First-principles data

Crystal, Space group, System, Theory, Remark, Highest-frequency Γ mode without LO–TO splitting [cm-1], measured
CoNiAl2, #123, -1.2% biaxial strain parallel to (100), DFT (PBEsol), without LO-TO splitting, 397, -
Mo3Ru3P2, #6, -, PET-MAD-S 1.6 (machine-learned potential), without LO-TO splitting, 445, -
InSnTe2, #123, +1% biaxial strain parallel to (001), DFT (LDA), without LO-TO splitting, 109, -
MgLa2S4, #227, 1.5 GPa, DFT (PBEsol), without LO-TO splitting, 308, -
ordered Sn0.5Ge0.5, #225, -, DFT (LDA), without LO-TO splitting, 140, -
Te-I, -, -1.5% biaxial strain parallel to (0001), PET-OMat-S+D3(BJ) (machine-learned potential), without LO-TO splitting, 134, "unstrained Te (crystalline tellurium (helical chains), P3121): highest zone-centre phonon = 144 cm⁻¹ (Raman spectroscopy)"
AlB2-type TaB2, P6/mmm, -, DFT (PBEsol), without LO-TO splitting, 819, -
AuCu3-type YIn3, Pm-3m, -, CHGNet 0.3.0 (machine-learned potential), without LO-TO splitting, 70, -
TaMoIn6, #123, -, SevenNet-l3i5 (machine-learned potential), without LO-TO splitting, 148, -
CuPt-ordered Ga0.5Al0.5As, -, +0.75% axial strain in the [0001] direction, DFT (r2SCAN), without LO-TO splitting, 360, -
GeBi2Se4, #166, -, DFT (LDA), without LO-TO splitting, 201, -
Na3AgO, #221, -2.4% biaxial strain parallel to (001), DFT (PBEsol), without LO-TO splitting, 401, -
BaSrTi2O6, R3m, -2% biaxial strain in the (0001) plane, DFT (PBEsol), without LO-TO splitting, 821, -
CO2, P6222, -, DFT (r2SCAN), without LO-TO splitting, 1261, "CO2 (alpha-CO2 (cubic), Pa-3): highest zone-centre phonon = 2344 cm⁻¹ (film, 65 K, infrared transmission spectroscopy)"
ZrNb3Si4, #25, -, PET-OMAD-S (machine-learned potential), without LO-TO splitting, 431, -
Ca2Zn5O7, #160, -, MACE-MPA-0 (machine-learned potential), without LO-TO splitting, 540, -